Benchmark for 2H-CdI2 (P-3m1)

Density. Experiment gives 5.67 g/cm³ (α (C6)). Calculations give 5.65 g/cm³ with r²SCAN+rVV10, 5.53 g/cm³ with r²SCAN+D4, 5.66 g/cm³ with optB86b-vdW, 5.57 g/cm³ with HSEsol, 5.93 g/cm³ with HSE06+D3, 5.55 g/cm³ with rVV10, 5.3 g/cm³ with r2SCAN meta-GGA, 5.724 g/cm³ with PBE+D3(BJ) and 5.63 g/cm³ with rev-vdW-DF2.

Shear modulus. In the lab it is 8.51 GPa (CdI2 type, 298 K, Hill average from single-crystal constants, Brillouin scattering). Calculations give 9 GPa with r²SCAN+rVV10, 8.55 GPa with rVV10 and 11.15 GPa with DFT-LDA.

Lattice constant a. Experiment gives 4.244 Å (CdI2 type) and 4.2 Å (CdI2 type). Calculations give 4.254 Å with r²SCAN+rVV10, 4.312 Å with rVV10 and 4.243 Å with PBE+D3(BJ).

Bulk modulus. In the lab it is 18.04 GPa (CdI2 type, 298 K, isothermal, Hill average of single-crystal elastic constants, Brillouin scattering). Calculations give 22.15 GPa with DFT-LDA, 20.58 GPa with rVV10 and 19 GPa with r²SCAN+rVV10.

Band gap. Measurements give 3.48 eV (an indirect gap, at 77 K, by optical absorption, on a single crystal). Calculations give 3.96 eV with PBE0, 3.93 eV with PBE0@PBE, 2.77 eV with r2SCAN meta-GGA, 2.11 eV with DFT-LDA, 2.36 eV with PBE+D3, 2.25 eV with PBEsol+D3(BJ), 3.89 eV with G0W0 from r²SCAN, 3.26 eV with HSE06+D3, 2.10 eV with DFT (PBEsol), 3.71 eV with DD-r²SCANH with spin-orbit coupling, 2.28 eV with DFT (PBE), 3.28 eV with HSE06 hybrid DFT, 2.75 eV with r²SCAN+rVV10 and 3.85 eV with evGW0.

Formation energy. In the lab it is -203 kJ/mol, or -0.701 eV/atom (formation enthalpy, CdI2 type), -200.7 kJ/mol, or -0.6934 eV/atom (formation enthalpy, α (C6), 298 K), -48 kcal/mol, or -0.694 eV/atom (formation enthalpy, CdI2 type, 298 K) and -204 kJ/mol, or -0.705 eV/atom (formation enthalpy, CdI2 type). Calculations give -1.016 eV/atom with PBEsol+D3(BJ), -0.71 eV/atom with r²SCAN+rVV10, -0.882 eV/atom with PET-OMAD-S+D3(BJ) (machine-learned potential), -0.569 eV/atom with rev-vdW-DF2, -0.955 eV/atom with PBE+D3, -0.728 eV/atom with r2SCAN meta-GGA, -0.721 eV/atom with r²SCAN+D4, -0.569 eV/atom with optB86b-vdW, -0.678 eV/atom with HSE06+D3, -0.863 eV/atom with SevenNet-l3i5+D3(BJ) (machine-learned potential), -0.879 eV/atom with PBE+D3(BJ) and -0.692 eV/atom with HSEsol.

Cohesive energy. In the lab it is 126 kcal/mol, or 1.821 eV per atom (CdI2 type). Calculations give 1.92 eV/atom with r2SCAN meta-GGA and 2.12 eV/atom with r²SCAN+rVV10.

Lattice constant c. Experiment gives 6.855 Å, 6.86 Å (CdI2 type (C6)), 6.835 Å (α (C6)) and 6.84 Å (CdI2 type). Calculations give 6.804 Å with rVV10, 6.816 Å with PBE+D3(BJ) and 6.9 Å with r²SCAN+rVV10.